Simulation summary

| crystal | space group | system | functional | incompressibility [GPa] | lab value |
|---|---|---|---|---|---|
| H6LuRh | R-3m, #166 | - | GGA-PBEsol | 90 | - |
| SSeZr2 | Aem2, #39 | - | PET-OMat-S (machine-learned potential) | 77 | - |
| Zn2In2S2Se3 | P-3m1 | - | PET-MAD-S 1.6+D3(BJ) (machine-learned potential) | 41 | - |
| Cd3MgS2Te2 | R3m, #160 | - | GGA-PBEsol | 47 | - |
| YSe | F-43m | - | r²SCAN | 55 | YSe (Fm-3m): bulk modulus = 82 GPa (powder, high-pressure energy-dispersive XRD) |
| Ca2LaYMg4Si4 | C2/m | - | MACE-MPA-0 (machine-learned potential) | 49 | - |
| IrMoRhTa | Pmmm, #47 | - | rev-vdW-DF2 | 287 | - |
| AlCuIr2 | P4/mmm, #123 | - | GGA-PBEsol | 258 | - |
| Ca2CoO6W | Fm-3m, #225 | - | PET-OMat-S (machine-learned potential) | 149 | - |
| AlB2-type B2Ta | P6/mmm, #191 | - | GGA-PBEsol | 320 | bulk modulus = 336.3 GPa (AlB2-type hexagonal, powder, equation of state from high-pressure X-ray diffraction) |
| Bi3InS6 | R3m, #160 | - | MACE-MPA-0+D3(BJ) (machine-learned potential) | 36 | - |
| CuMg2S4Sc | I-42m, #121 | - | GGA-PBEsol | 67 | - |
| Al2B2Fe | P4/mbm, #127 | - | r²SCAN | 204 | - |
| CoFe4Ni15 | P4/mmm, #123 | - | SevenNet-l3i5 (machine-learned potential) | 197 | - |
| RhIn2 | Fm-3m | - | GGA-PBEsol | 108 | - |
| La3AsS3 | P21/m | - | SOGGA | 65 | - |
| Rb2GeSb2 | Ibam | on the lattice of Rb2SnSb2 | r²SCAN | 11 | - |
| MgDy2S3 | P-3m1 | - | PET-OMat-S (machine-learned potential) | 83 | - |
| IrPd | I41/amd | on the lattice of IrNi | SevenNet-0 (machine-learned potential) | 628 | - |
| AsBaO6Sb | P312, #149 | - | GGA-PBEsol | 104 | - |
| CuFePt6 | I4/mmm, #139 | - | MACE-MPA-0 (machine-learned potential) | 233 | - |
| AlBa2PSi | P21/m, #11 | - | r²SCAN | 31 | - |
| C15 TaV2 | Fd-3m | - | GGA-PBEsol | 213 | bulk modulus = 200 GPa (C15, at low temperatures) |
| Al3Ga2Mg3Pd | P-62m, #189 | - | PET-MAD-S 1.6 (machine-learned potential) | 69 | - |
| SiV | P213, #198 | - | GGA-PBEsol | 192 | - |
| AlNTa | P4/nmm, #129 | - | r²SCAN | 158 | - |
| Co3PdPt2 | P3m1, #156 | - | SevenNet-l3i5 (machine-learned potential) | 195 | - |
| GaIn3P4 | I-42m, #121 | at the lattice parameters of In3GaAs4 | r²SCAN | 43 | - |
| CrGeMn2S6 | R3, #146 | - | MACE-MPA-0 (machine-learned potential) | 61 | - |
| AgGe2P3 | Imm2, #44 | - | HSE | 80 | - |
| C16H22Br6F2N2Sn | P-1, #2 | - | rVV10 | 13 | - |
| Mg4LaAl3 | P4/mmm | - | GGA-PBEsol | 49 | - |